Computed values

ZnO (space group F-43m) was studied in DFT-PBEsol, where its volume equals 11.8 Å^3/atom. Measurements on ZnO (P63mc) find a volume of 11.90 Å³/atom (293 K, diffraction).

AuCuSn2 (space group R3) was studied in PET-MAD-S 1.6 (machine-learned potential), where its volume equals 20.9 Å^3/atom.